GaO4Sb (C2/m) by r2SCAN meta-GGA -> ΔEf -1.7 eV atom⁻¹
MAX-phase CGaTa2, at 16 GPa by r2SCAN meta-GGA -> near-Fermi-level density of states (DOS, window half-width ≈ 0.2 eV) 0.314 states/eV per atom
Ba3SrRh2O8 (P-3m1) by HSE06 hybrid DFT -> computed energy gap 1.5 eV
Sr3Al3Si2VO14 (P321) by CHGNet 0.3.0+D3(BJ) (machine-learned potential) -> volume per atom 12 Å^3/atom
Cs2F5KOSn (I4mm) by DFT (PBEsol) -> min. optical phonon freq. at Γ (imag. as negative) 30.42 cm⁻¹
Ir7Fe2 (P-31m) by r²SCAN-L (remark: not the ground state) -> near-Fermi-level density of states (DOS, window half-width ≈ 0.2 eV) 1.079 states/eV per atom, spin polarization around the Fermi energy 5.19 %, largest local spin magnetic moment μ_spin 2.563 Bohr magnetons
ordered Sc0.6Ga0.4N (I-4m2), ε_biax = -3.6% in the (001) plane by r2SCAN meta-GGA -> ε⊥ (normal to the (001) plane) 4.099 %
Ag4Cu (Immm) by optB86b-vdW -> near-Fermi-level density of states (DOS, window half-width ≈ 0.2 eV) 0.258 states/eV per atom
Ag2SSe2Sn (Cmc21) by DFT (PBEsol) -> volume per atom 26 Å^3/atom
NaAuO2 (Cmcm) by DFT (PBEsol) (remark: doubtful) -> ΔEf -0.7 eV atom⁻¹
S2Se (P63/mmc) by PBEsol+D3(BJ) (remark: doubtful: it relaxed to a cell whose proportions differ from the given one's by over 8%) -> volume per atom 17 Å^3/atom
Zr3PtNiAgAl3 (P-62m) by DFT (PBEsol) -> near-Fermi-level density of states (DOS, window half-width ≈ 0.4 eV) 0.550 states/eV per atom, energy relative to the ordered P-6 structure -1.549 meV atom⁻¹
ordered ZnSe0.125Te0.875 (Pmm2) by optB88-vdW+U -> harmonic average of the effective mass of holes over crystal directions 0.223 m0, median energy of optical transitions 4.366 eV
In3S2Te2 (C2/m), in the Sc3Te2S2 lattice by r2SCAN meta-GGA -> near-Fermi-level density of states (DOS, window half-width ≈ 0.2 eV) 0.215 states/eV per atom
La2NiO6Ti (R-3) by HSE06 hybrid DFT -> largest local spin magnetic moment μ_spin 1.703 Bohr magnetons; vs observed: La2NiO6Ti (P21/c): ordered moment = 2.05 μB (for Ni, 1.5 K, neutron powder diffraction)
Pt8TaZr (Cmmm) by HSE06 hybrid DFT -> ΔEf -0.4 eV atom⁻¹
Rb3TaTe4 (I-43m), ε_biax = +3.6% in the (001) plane by DD-PBE0 -> computed minimum direct band gap 2.617 eV
Ag2MgSe4Sn (I-42m) by r2SCAN meta-GGA -> conduction-band effective mass 0.10 m0
GaGe2NiO6 (R3) by TM -> computed energy gap 0.0 eV
K2Na2PoS (P4/nmm) by DFT (PBEsol) (remark: without LO-TO splitting) -> maximum zone-center phonon frequency (no LO-TO splitting) 232 cm⁻¹
stannite-type Cu2GeHgS4, ε_biax = -1% in the (110) plane by HISS -> computed minimum direct band gap 1.643 eV; vs observed: unstrained Cu2GeHgS4 (high-temperature orthorhombic, Pmn21): band gap = 1.6 eV
L10 CoPt (P4/mmm), +1% uniaxial strain along [001] by EAM (force field) -> volume per atom 13 Å^3/atom; vs observed: unstrained CoPt (P4/mmm): volume = 13.34 Å³/atom (diffraction)
LiRhSbY (F-43m) by AM05 -> conduction-band effective mass 0.39 m0
Rh4InAl3 (P4/mmm), -3% biaxial strain in the (001) plane by PET-OMAD-S (machine-learned potential) -> volume per atom 14 Å^3/atom
Al3BNP3 (Cm), +1% biaxial strain in the (010) plane by PET-MAD-S 1.6 (machine-learned potential) -> strain energy 2.332 meV atom⁻¹, mean biaxial stress (tension positive) 2.341 GPa
Ag2HgSSe3Si (Cm) by r²SCAN-L -> conduction-band effective mass 0.18 m0
C16H11ITe (P1) by HSE06+D3 -> ρ_calc 2.100 g/cm^3, mean nearest-neighbour (NN) spacing 1.215 Å, unit-cell parameter a 4.024 Å, unit-cell parameter b 8.026 Å, unit-cell edge length c 11.27 Å, mean first-shell distance at the Te site 2.010 Å
Ga5N2P2Sb (I-4m2) by PET-OMat-S (machine-learned potential) -> Voigt–Reuss–Hill shear modulus 40.77 GPa, VRH Young's modulus 105.0 GPa, elastic constant C11 138.9 GPa, elastic constant C12 56.59 GPa, elastic constant C13 58.48 GPa, elastic constant C33 118.5 GPa
Sr2Pd4ZnGe3 (P-4m2) by DFT (PBEsol) -> ΔEf -0.7 eV atom⁻¹
Co2Fe5Ni (I4/mmm), ε_biax = +2% in the (001) plane by EAM (force field) -> volume per atom 12 Å^3/atom
Cu6GaSb (Pmm2), +6.75% shear strain between [001] and [100] by PBEsol+D3 -> computed energy gap 0.0 eV
PtSn4-type IrSn4, -2% [001] uniaxial strain by r2SCAN meta-GGA -> unit-cell parameter a 6.376 Å, unit-cell parameter b 11.69 Å, unit-cell edge length c 6.178 Å, ρ_calc 9.619 g/cm^3, mean nearest-neighbour (NN) spacing 2.750 Å, d_min(Ir–first shell) 2.750 Å